Computed values

Crystal & Space group & Case & Functional & Result & lab value \\
\hline
BaO & F-43m & - & r2SCAN & ρ$_{calc}$ 4.90 g/cm³; cohesive energy (E$_{coh}$) 5.10 eV atom⁻¹ & BaO (Fm-3m): cohesive energy = 5.04 eV per atom (with the zero-point motion left in, extrapolated to 0 K, from enthalpies of formation and atomisation); BaO (halite, Fm-3m): density = 6.09 g/cm³ (calculated from molar volume) \\
PbGa2Te4 & I422 & (100) surface & r2SCAN+rVV10 & ionization energy 5.81 eV & - \\